formula  symmetry  case  method  remark  result  expt.
PbHfO3  R3m  -  PET-OMat-S+D3(BJ) (machine-learned potential)  -  volume 14 Å³ per atom  PbHfO3 (Pbam): volume 14.12 Å³/atom (diffraction)
AlF6Pt  C2/m  -  r²SCAN+rVV10  without LO-TO splitting  highest-frequency Γ mode without LO–TO splitting 669 cm-1  -
NbPt3  P6_3/mmc  -  PET-OMat-S (machine-learned potential)  -  E_f -0.6 eV/atom  -
CsInF3  Fm-3m  -  AM05  -  E_f -2.6 eV/atom  -
Mg2Zr2Ag  I4/mmm  -  HSE06  -  E_f -0.1 eV/atom  -
AlCuMgNi  F-43m  at the lattice parameters of MgPtNiAl  LAK  -  magnetization M 0.0 Bohr magnetons per atom  -
LiAuH2  R-3m  +3% uniaxial strain along [0001], other dimensions held  WC  -  energy relative to the unstrained structure 2.528 meV atom⁻¹; uniaxial normal stress (compression negative) 2.888 GPa  -
AlBr6La  Fm-3m  -  r2SCAN  -  theoretical energy gap 3.0 eV  -